Computed values

Sn2CdHgS4 [P2/m] / r2SCAN meta-GGA / cell volume per atom 26.0 A^3/atom
IrPtNi4Al6 [I4mm] / HSE06 hybrid DFT / formation energy -0.84 eV atom⁻¹
CrAu5 [C2/m] / DFT-LDA / N(E) within ~0.4 eV of EF 0.482 states/eV per atom / maximum atom-resolved spin moment 3.474 Bohr magnetons
Hf3ScP2 [P-4m2] / PET-OMat-S (machine-learned potential) / modulus of rigidity (Hill average) 70.69 GPa / Young's modulus (Voigt–Reuss–Hill average) 180.4 GPa / C11 196.4 GPa / C12 104.5 GPa / C13 84.26 GPa / C33 278.5 GPa
ZrHf2SiC4 [R3m] / DFT (PBEsol) / cell volume per atom 11.4 A^3/atom
Zr3Pt2NiSi3 [P3m1] / r2SCAN meta-GGA / C13 108.6 GPa / C33 272.2 GPa / C44 72.04 GPa / νH 0.303 / polycrystalline P-wave velocity 5.624 km/s / vt (polycrystal) 2.992 km/s
LuCuO2 [R-3m], -2.4% strain along [1-100], no Poisson relaxation / AM05 / calculated minimum direct band gap 2.755 eV
WSe2 (tungsten diselenide) [P-6m2], biaxially strained by +3% in the (0001) plane / r²SCAN+D3(BJ) / mh* (harmonic average over directions) 0.754 mₑ / strain energy Es 26.03 meV/atom / average in-plane normal stress (+ tensile, − compressive) 6.335 GPa; vs lab value: WSe2 (2H (Bernal-stacked) bilayer, P63/mmc): hole mass = 0.38 m_e (few layers, 2 layers, scanning SET compressibility)
Ti4Ge2SnPb [P2/m] / HSE06 hybrid DFT / N(E) within ~0.2 eV of EF 0.330 states/eV per atom / modulus of rigidity (Hill average) 31.67 GPa / Young's modulus (Voigt–Reuss–Hill average) 86.13 GPa / νH 0.360 / polycrystalline P-wave velocity 4.512 km/s / vt (polycrystal) 2.112 km/s
Ce2RhGe [P21/m] / MACE-MPA-0 (machine-learned potential) / lowest zone-center optical phonon frequency (negative if imaginary) 54.39 cm^-1
Ba2HfTaO6 [P4/mmm] / DFT (PBEsol) / cell volume per atom 13.9 A^3/atom
Ru7Al [Fm-3m] / OFR2 (remark: doubtful) / N(E) within ~0.2 eV of EF 1.151 states/eV per atom
Co5Ti6 [Immm] / r2SCAN meta-GGA / cell volume per atom 13.6 A^3/atom
LaY2ScP4 [Imma], (001) in-plane biaxial strain of -2.25%, no out-of-plane cell relaxation / r2SCAN meta-GGA / avg. NN distance rNN 2.772 Å / shortest Sc–neighbor distance in the first coordination shell 2.790 Å / longest Sc bond length in the first coordination shell 2.826 Å
SrRuO3 [I4/mcm], +2.4% biaxial strain in the (100) plane, other dimensions held / vdW-DF-C09 / net spin moment 0.34 Bohr magnetons per atom; vs lab value: unstrained SrRuO3 (orthorhombic perovskite, Pnma): saturation moment per atom = 0.32 μB (single crystal, magnetization)
Co7Pd [Imm2] / MACE-MPA-0 (machine-learned potential) / cell volume per atom 11.6 A^3/atom